Calculated properties

rhombohedral Li8VO6 (No. 148) by DFT (LDA) (remark: doubtful) => density of states within about 0.4 eV of the Fermi level 0.245 states/eV per atom, spin polarisation near the Fermi level 97.79 %
rh-indium sesquioxide by PBE+D2 (remark: doubtful: it includes the strain energy of another functional's geometry) => formation energy -1.5 eV per atom [observed: formation enthalpy -925.92 kJ/mol (α, 298 K)]
chalcopyrite zinc germanium diarsenide, uniaxial strain ε = +1.5% along [001] by DFT-r2SCAN => energy relative to the unstrained cell 1.216 meV/atom, uniaxial stress, positive in tension 1.220 GPa
hexagonal Ti3C2Ge (No. 194) by DFT (LDA) => volume 12 Å³ per atom
ZrN (P63/mmc) by SCAN => formation energy -2.0 eV per atom [observed: ZrN (Fm-3m): formation enthalpy -87 kcal/mol (298 K)]
orthorhombic SnGe2O6 (No. 21) by DFT-r2SCAN (remark: doubtful: it includes the strain energy of another functional's geometry) => formation energy -1.6 eV per atom
tetragonal BaCaHf2O6 (No. 121), at 1.5 GPa by HSE06@PBE => theoretical smallest direct gap 5.968 eV
orthorhombic In3GaPSb3 (No. 25) by DFT-PBE => lattice constant a 4.480 Å, lattice constant b 4.499 Å, lattice constant c 12.76 Å, density 5.231 g/cm³, mean distance to the nearest neighbour 2.722 Å
rhombohedral AlAg (No. 166) by DFT (LDA) => lowest optical phonon at the zone centre (negative if imaginary) 138.8 cm⁻¹
SnPtS4, two-dimensional (2D) nanosheet by DFT (LDA) => ionization potential 6.2 eV
monoclinic SrCrGe3O9 (No. 9) by PBE+U => lattice constant a 11.66 Å, lattice constant b 6.711 Å, lattice constant c 10.26 Å, β of the conventional cell 90.90 °
tetragonal PtMn (No. 123), under a pressure of 10 GPa, initially Cmmm by DFT-PBE (remark: doubtful: it includes the strain energy of another functional's geometry) => enthalpy relative to the CsCl type structure -30.48 meV/atom
rhombohedral Ga6N5As (No. 155) by r2SCAN+rVV10 => theoretical smallest direct gap 0.405 eV
rutile germanium oxide, at 3 GPa by vdW-DF-cx => theoretical smallest direct gap 0.985 eV [observed: GeO2 (rutile, P42/mnm) at ambient pressure: band gap 4.68 eV (10 K, optical absorption)]
TaReS2Se2 (P-6m2) by DFT-PBEsol (remark: doubtful: it includes the strain energy of another functional's geometry) => formation energy -0.6 eV per atom
hexagonal tantalum(III) nitride (TaN) (No. 186) by PET-OMAD-S (machine-learned potential) => formation energy -0.9 eV per atom [observed: TaN (phase not stated): formation enthalpy -58.2 kcal/mol (298 K)]
orthorhombic CdPb5S6 (No. 35) by vdW-DF-cx (remark: doubtful: it includes the strain energy of another functional's geometry) => formation energy -0.5 eV per atom
hexagonal Mg5Co9P7 (No. 174) by PET-OMat-S (machine-learned potential) => elastic constant C44 72.26 GPa, Poisson's ratio (Hill average) 0.311, longitudinal speed of sound in a polycrystal 6.579 km/s, transverse speed of sound in a polycrystal 3.445 km/s, elastic Debye temperature 493.4 K
tetragonal ZrHfN2 (No. 123) by optB88-vdW => density of states within about 0.2 eV of the Fermi level 0.320 states/eV per atom, mean Fermi velocity 9.874 10⁵ m/s, shear modulus (Hill average) 149.3 GPa, Young's modulus (Hill average) 374.1 GPa, elastic constant C11 440.3 GPa, elastic constant C12 204.0 GPa
w-boron nitride (No. 186), uniaxial strain ε = +2% along [11-20] by PET-OMAD-S (machine-learned potential) => volume 6 Å³ per atom [observed: unstrained BN (F-43m): volume 5.91 Å³/atom (diffraction)]
rhombohedral Mg2Cu3Au (No. 166) by DFT-PBE (remark: doubtful) => lowest optical phonon at the zone centre (negative if imaginary) 69.90 cm⁻¹
tetragonal W3MoO12 (No. 107), uniaxial strain ε = +1.6% along [001] by DFT-r2SCAN (remark: doubtful) => hole mass (harmonic mean over directions) 1.597 m_e
orthorhombic LuMn5Sn (No. 62) by DFT-PBE => net magnetic moment 0.4 μB per atom
monoclinic Sn2CSi (No. 11) by DFT-PBEsol => lowest optical phonon at the zone centre (negative if imaginary) 53.88 cm⁻¹